According to GGA-PBEsol, SnGeBi₄Te₈ [C2/m, no. 12] (remark: doubtful: it includes the strain energy of another functional's geometry) has a formation energy per atom of 0.0 eV atom⁻¹.
According to HSE06@PBE, Al₂CS [R3m, no. 160] ((0001) in-plane biaxial strain of -2%) has a theoretical band gap of 1.7 eV.
At the MACE-MPA-0 (machine-learned potential) level, β-YPS (+1.6% uniaxial strain parallel to [001]) shows a volume per atom of 14 Å^3/atom. In experiments on unstrained Y2Si2O7 (C2/m), the volume is 12.92 Å³/atom (280 K, diffraction).
At the GGA-PBEsol level, Fe₂Co₂Ni intermetallic [R3m, no. 160] shows a formation energy per atom of 0.1 eV atom⁻¹.
At the GGA-PBEsol level, AgNiAsCl [R3m, no. 160] ((0001) in-plane biaxial strain of -0.75%) shows a lattice strain Δd/d0 of the (0001) planes of 0.540 %.
At the GGA-PBEsol level, ScAlN2 [P-3m1] shows an a-axis length of 3.020 angstrom, a unit-cell parameter c of 14.80 angstrom, a theoretical density of 4.260 g/cm^3 and a mean distance to the closest neighbouring atom of 2.125 angstrom.
At the GGA-PBE level, TbReMnGe2 [Imma] shows an a-axis length of 3.989 angstrom, a b of 4.154 angstrom and a unit-cell parameter c of 21.34 angstrom.
At the MACE-MPA-0 (machine-learned potential) level, Ni₆BSi₂ [P6̄2m, no. 189] shows a volume per atom of 10 Å^3/atom. In experiments on Ni6BSi2 (P-62m), the volume is 10.38 Å³/atom (diffraction).
According to PET-MAD-S 1.6+D3(BJ) (machine-learned potential), Mg₂Zn₃S₄Se [R3m, no. 160] has an elastic stiffness coefficient c44 of 21.75 GPa, a Poisson's ratio from the Hill-averaged bulk and shear moduli of 0.327, a vL (polycrystal) of 5.341 km s⁻¹, a transverse elastic wave velocity in the polycrystal of 2.707 km s⁻¹ and a Debye temperature from elastic constants of 326.9 K.
According to bond-order (force field), Cd₃SeTe₂ [I4̄m2, no. 119] (-1.2% uniaxial strain parallel to [100]) has a strain energy of 0.702 meV/atom and an axial stress under uniaxial loading (tensile positive) of -0.616 GPa.
According to r²SCAN+rVV10, zinc-blende gallium(III) antimonide [F4̄3m, no. 216] has a volume per atom of 29 Å^3/atom.
According to AM05, vacancy-ordered double perovskite rubidium hexachlorostannate(IV) has a volume per atom of 30 Å^3/atom. In experiments on it, the volume is 28.94 Å³/atom (diffraction).
According to PET-MAD-S 1.6 (machine-learned potential), PbCaSn2O6 [P4/mmm] (at 16 GPa) has a volume per atom of 12 Å^3/atom.
According to GGA-PBEsol, WNb intermetallic [Cmmm, no. 65] has a volume per atom of 16 Å^3/atom.
According to DFT-LDA, W3MoSe7Te [P3m1] has a hole conductivity effective mass (directional harmonic mean) of 1.449 m0.
According to GGA-PBE, InScN₂ (indium scandium nitride) [I4̄2d, no. 122] has a theoretical band gap of 1.8 eV.
According to r²SCAN, sulvanite-type copper tantalum selenide [P4̄3m, no. 215] (+0.8% uniaxial strain parallel to [111]) has a theoretical lowest direct bandgap of 2.219 eV.
According to PET-MAD-S 1.6 (machine-learned potential), Sn7C3Ge4 [R3m] has a volume per atom of 23 Å^3/atom.
At the GGA-PBE level, Sc2CoSiN4 [P-6m2] shows a theoretical band gap of 0.0 eV.
At the GGA-PBEsol level, MoGeSi [I4mm, no. 107] ((001) plane strained biaxially by +1.5%, remaining dimensions unchanged) (remark: doubtful) shows a density of states within about 0.2 eV of the Fermi energy of 0.121 states/eV per atom.
At the EAM (force field) level, Au₃Cu₂Ag₃ intermetallic [P4̄m2, no. 115] ((001) in-plane biaxial strain of -3%) shows a strain energy of 11.46 meV/atom and a mean in-plane stress (negative in compression) of -4.161 GPa.
At the GGA-PBEsol level, Ca2MgHgN2I2 [Cmm2] shows a formation energy per atom of -0.7 eV atom⁻¹.
At the DFT-LDA level, manganese bismuthide [P6₃/mmc, no. 194] ((112̄0) in-plane biaxial strain of -0.75%) (remark: doubtful) shows a density of states within about 0.2 eV of the Fermi energy of 0.842 states/eV per atom.
According to HSE06@PBE, Mo₂S₃Te [P3m1, no. 156] has a theoretical lowest direct bandgap of 1.257 eV.
According to MACE-MPA-0 (machine-learned potential), MgZnO₂ (magnesium zinc oxide) [C2/m, no. 12] (+2% uniaxial strain parallel to [001]) has a volume per atom of 10 Å^3/atom.
According to HSE, rutile NiF2 [P42/mnm] (remark: not the ground state) has a theoretical band gap of 5.5 eV. When NiF2 (P42/mnm) is measured, the band gap is 9.0 eV.
At the DFT-LDA level, SbB₅N₆ [P6̄m2, no. 187] (remark: doubtful: it includes the strain energy of another functional's geometry) shows a formation energy per atom of 0.4 eV atom⁻¹.
According to LDA (VWN), GeBi₄Te₇ [P3̄m1, no. 164] ((0001) in-plane biaxial strain of +2%) has a theoretical lowest direct bandgap of 0.262 eV. Experiment gives unstrained GeBi4Te7 (P-3m1) a band gap of 0.21 eV (electrical resistivity).
According to HSE06@PBE, Ge₄S₂SeTe [Pm, no. 6] ((001) in-plane biaxial strain of +2%) has a theoretical band gap of 1.3 eV.
At the GGA-PBE level, Ti₂MnFe intermetallic [P4/mmm, no. 123] ((001) in-plane biaxial strain of +2.25%) shows a volume per atom of 14 Å^3/atom.
According to PET-OMAD-S (machine-learned potential), Zr₂Rh₄AlPb intermetallic [R3̄m, no. 166] has a shear modulus (VRH average) of 27.51 GPa, a VRH Young's modulus of 77.95 GPa, an elastic stiffness coefficient c11 of 248.4 GPa, an elastic stiffness coefficient c12 of 148.2 GPa, an elastic stiffness coefficient c13 of 115.5 GPa and an elastic stiffness coefficient c33 of 180.5 GPa.
According to PET-OMAD-S (machine-learned potential), YRh3C [Pm-3m] (+1.5% uniaxial strain along [111]) has a volume per atom of 14 Å^3/atom.